Computed values

| formula | symmetry | case | functional | result | experiment |
|---|---|---|---|---|---|
| monoclinic Ge2Bi2Te5 | No. 8 | +0.8% isotropic strain within the (001) plane | PET-OMat-S (machine-learned potential) | cell volume per atom 34.6 Å³ per atom | - |
| orthorhombic CaZn2NSb | No. 47 | - | PET-OMAD-S (machine-learned potential) | cell volume per atom 17.4 Å³ per atom | - |
| orthorhombic lithium chromate (Li2CrO4) | No. 63 | - | MACE-MPA-0 (machine-learned potential) | cell volume per atom 11.5 Å³ per atom | Li2CrO4 (R-3): volume = 12.68 Å³/atom (diffraction) |
| Ba2BiTaO6 | Pmm2 | +4.5% biaxial strain in the (100) plane, other dimensions held | HSE06@PBE | theoretical band gap 3.08 eV | Ba2BiTaO6 (R-3): band gap = 3.2 eV (film, 40 nm, optical absorption) |